Computed values

We ran r2SCAN+rVV10 on ReNaO4 (#88) and found that its computed VBM–CBM gap is 3.8 eV.

We ran optB86b-vdW on Zr3HfO8 (#47) (at 9 GPa) and found that its computed VBM–CBM gap is 3.5 eV.

When La3Al (Pm-3m) is calculated with GGA-PBEsol, the computed VBM–CBM gap is 0.0 eV. In experiments on it, the band gap is 0 eV (a metal, no gap).

We ran GGA-PBEsol on MoN (#194) (biaxially strained by +1% in the (0001) plane) and found that its computed VBM–CBM gap is 0.0 eV. When unstrained MoN (P63mc) is measured, the band gap is 0 eV (a metal, no gap).

We ran LDA (VWN) on GaAuScHf (#216) (in the unit cell of LuScAuGa) and found that its computed VBM–CBM gap is 0.0 eV.

When LaIn3B4O12 (R32) is calculated with HSE, the computed VBM–CBM gap is 5.0 eV.

We ran HSEsol on SnSi4 (#160) (biaxially strained by +1.5% in the (0001) plane) and found that its computed VBM–CBM gap is 0.6 eV.

When BiRbK2Cl6 (#225) (at 1.5 GPa) is calculated with optB88-vdW, the computed VBM–CBM gap is 3.9 eV.